r²SCAN predicts that CsMgF3 (Pm-3m) has a bulk modulus K of 75 GPa.

GGA-PBE predicts that RbI (P63/mmc) (at 1 GPa, starting from the P63/mmc structure) has a bulk modulus K of 14 GPa. In the lab, RbI (Fm-3m) at ambient pressure shows a bulk modulus of 10.49 GPa (298 K, isothermal).

PET-OMat-S (machine-learned potential) predicts that GaAl2Sb3 (P3m1) has a bulk modulus K of 48 GPa.

PET-OMAD-S (machine-learned potential) gives ordered Si1.5Ge0.5C (I-4m2) a bulk modulus K of 151 GPa.

GGA-PBE gives LiAlC (P63/mmc) a bulk modulus K of 72 GPa.

PET-OMAD-S+D3(BJ) (machine-learned potential) gives Se (P3121) a bulk modulus K of 43 GPa. Experimentally, it has a bulk modulus of 9.1 GPa (hexagonal, 298 K).

GGA-PBEsol predicts that ScGaAs2O8 (P-4) has a bulk modulus K of 17 GPa.

PET-OMAD-S (machine-learned potential) gives NbAs (P-6m2) a bulk modulus K of 152 GPa. In the lab, NbAs (tetragonal, I41md) shows a bulk modulus of 180 GPa (high-pressure XRD).